DFT results

HSE run on CsKC2(010) surface (space group No. 62), slab thickness = 5.9 Å finished: surface energy γ = 0.21 J/m2
WC run on Hf3Te (space group No. 1), Se(Te), 1-in-8 replacement finished: density of states within about 0.4 eV of the Fermi energy = 0.687 states/eV per atom
PET-MAD-S 1.6 (machine-learned potential) run on IrSn4 (space group P4/nbm) finished: second-order elastic constant C44 = 36.90 GPa, Poisson's ratio (Voigt–Reuss–Hill average) = 0.251, aggregate compressional wave velocity V_P = 3.504 km/s, transverse sound velocity v_t of the polycrystalline aggregate = 2.021 km/s, Debye temperature from elastic constants = 234.8 K [experimental value: IrSn4 (P3121): Debye temperature 255 K (single crystal, calorimetric, low-temperature specific heat)]
LDA run on RhNi3, (100) film, about 8 Å thick ({0001} on the underlying hexagonal axes), with Pd for the outermost Ni finished: magnetic moment per atom = 0.46 Bohr magnetons per atom
BEEF-vdW run on yttrium niobate(010) surface (space group No. 13), slab thickness = 10.8 Å (remark: doubtful: it includes the strain energy of another functional's geometry) finished: surface energy γ = 1.19 J/m2
r2SCAN+SOC run on W3B2 (space group No. 127), Ga(B), 1-in-12 replacement (remark: doubtful: it includes the strain energy of another functional's geometry) finished: substitution energy E_sub = 2.45 eV
HSE run on BaZrPd2Sb2(11-20) surface (space group No. 164), slab thickness = 9.1 Å finished: theoretical direct band gap = 0.312 eV
HSE run on In5AlAs3Sb3 (space group No. 6), Pb(In) (site 4 of 5), 1-in-10 replacement (remark: doubtful) finished: substitution energy E_sub = 1.29 eV
RS-DDH run on BaN3Br (space group No. 11) finished: theoretical E_gap = 6.27 eV
HSE run on TiSiC2 (space group No. 115) finished: theoretical largest eigenvalue gap in the neighborhood of the Fermi level = 1.623 eV, theoretical HOMO-LUMO gap = 1.623 eV
BLYP run on Nb2C (space group P-3m1), Mn substituting for Nb, 1 in 18 finished: density of states within about 0.4 eV of the Fermi energy = 0.530 states/eV per atom, spin polarisation near the Fermi level = -0.79 %, largest on-site spin moment = 2.409 μ_B
LDA run on Pb3Sn2S3Se2(100) surface (space group No. 107), slab thickness = 8.4 Å finished: E_vac − E_CBM = 3.89 eV